DFT results

Ti2CSn MAX phase (P6_3/mmc), shear strain of +6.75% between the [0001] and [1-100] directions / WC / density of states within about 0.2 eV of the Fermi level: 0.474 states/eV per atom / energy relative to the unstrained cell: 20.93 meV/atom / shear stress: 6.454 GPa
PbVO3 (P4mm) / PBEsol / density of states within about 0.2 eV of the Fermi level: 0.353 states/eV per atom / spin polarisation near the Fermi level: 99.96 % / largest spin moment on one atom: 0.672 μB
CuZnPb2O6 (R3) / PBEsol / density of states within about 0.2 eV of the Fermi level: 0.539 states/eV per atom
2H-Ag / PBE / density of states within about 0.2 eV of the Fermi level: 0.278 states/eV per atom / mean Fermi velocity: 13.45 10⁵ m/s
PtNiAl2 (Pmn2_1), (100) plane strained biaxially by +1.5% / PBE / density of states within about 0.2 eV of the Fermi level: 0.374 states/eV per atom / energy relative to the unstrained cell: 3.279 meV/atom / mean in-plane stress, positive in tension: 2.521 GPa
ReSSe (P-6m2) / vdW-DF-cx / density of states within about 0.2 eV of the Fermi level: 0.848 states/eV per atom
Ta2RuFe (P4/mmm) / r2SCAN / density of states within about 0.2 eV of the Fermi level: 0.560 states/eV per atom / mean Fermi velocity: 3.991 10⁵ m/s / spin polarisation near the Fermi level: 38.89 % / largest spin moment on one atom: 1.870 μB
rocksalt FeN / WC (remark: not the ground state) / density of states within about 0.2 eV of the Fermi level: 1.227 states/eV per atom / mean Fermi velocity: 2.748 10⁵ m/s / spin polarisation near the Fermi level: -52.57 % / largest spin moment on one atom: 1.543 μB
CoNiAl2 (P2/m) / r2SCAN / density of states within about 0.2 eV of the Fermi level: 0.487 states/eV per atom / mean Fermi velocity: 4.477 10⁵ m/s / spin polarisation near the Fermi level: -35.93 % / largest spin moment on one atom: 1.103 μB
TiWO5 (Amm2), (100) plane strained biaxially by -4.5% / vdW-DF / density of states within about 0.2 eV of the Fermi level: 0.108 states/eV per atom
B2 RhAl / PBEsol / density of states within about 0.2 eV of the Fermi level: 0.276 states/eV per atom / mean Fermi velocity: 5.633 10⁵ m/s
NbMoS4, 2D sheet / GFN1-xTB (tight binding) / density of states within about 0.2 eV of the Fermi level: 0.851 states/eV per atom
cubic perovskite BaNbO3 (Pm-3m), shear strain of +3% between the [110] and [001] directions / PBE / density of states within about 0.2 eV of the Fermi level: 0.262 states/eV per atom / energy relative to the unstrained cell: 3.191 meV/atom / shear stress: 2.429 GPa
MgAgZn2 (Fm-3m), at 12 GPa / PBEsol / density of states within about 0.2 eV of the Fermi level: 0.201 states/eV per atom / mean Fermi velocity: 13.16 10⁵ m/s
CoNiSi2Sb2 (R3m), with the lattice vectors of CoNiSi2As2 / LDA / density of states within about 0.2 eV of the Fermi level: 0.391 states/eV per atom
HfZrC2 (R-3m), (0001) plane strained biaxially by -1.2% / PBEsol / density of states within about 0.2 eV of the Fermi level: 0.149 states/eV per atom / energy relative to the unstrained cell: 5.990 meV/atom / mean in-plane stress, positive in tension: -6.479 GPa
SrCd2PSb (P3m1) / LDA / density of states within about 0.2 eV of the Fermi level: 0.029 states/eV per atom
Fe3Co (P4/mmm) / r2SCAN / density of states within about 0.2 eV of the Fermi level: 0.365 states/eV per atom / mean Fermi velocity: 5.611 10⁵ m/s / spin polarisation near the Fermi level: -29.12 % / largest spin moment on one atom: 2.804 μB
NbMn (Cmmm) / PBEsol / density of states within about 0.2 eV of the Fermi level: 1.107 states/eV per atom / mean Fermi velocity: 3.885 10⁵ m/s / spin polarisation near the Fermi level: 34.43 % / largest spin moment on one atom: 0.724 μB
CuBr2 (P-3m1) / vdW-DF2 / density of states within about 0.2 eV of the Fermi level: 1.205 states/eV per atom / mean Fermi velocity: 1.687 10⁵ m/s / spin polarisation near the Fermi level: -75.66 % / largest spin moment on one atom: 0.355 μB [observed: CuBr2 (C2/m): ordered moment 0.39 μB (for Cu, 1.8 K, neutron powder diffraction)]
AgFeNiAl (F-43m) / PBE (remark: doubtful) / density of states within about 0.2 eV of the Fermi level: 0.694 states/eV per atom / spin polarisation near the Fermi level: -49.30 %
AlCu (R-3m) / r2SCAN / density of states within about 0.2 eV of the Fermi level: 0.299 states/eV per atom
HfTiVN3 (I4mm), (001) plane strained biaxially by -1% / PBEsol / density of states within about 0.2 eV of the Fermi level: 0.482 states/eV per atom / energy relative to the unstrained cell: 4.706 meV/atom / mean in-plane stress, positive in tension: -7.731 GPa
Ti3Hf2C2N3 (Imm2), (001) plane strained biaxially by +2% / r2SCAN / density of states within about 0.2 eV of the Fermi level: 0.331 states/eV per atom / mean in-plane stress, positive in tension: 11.34 GPa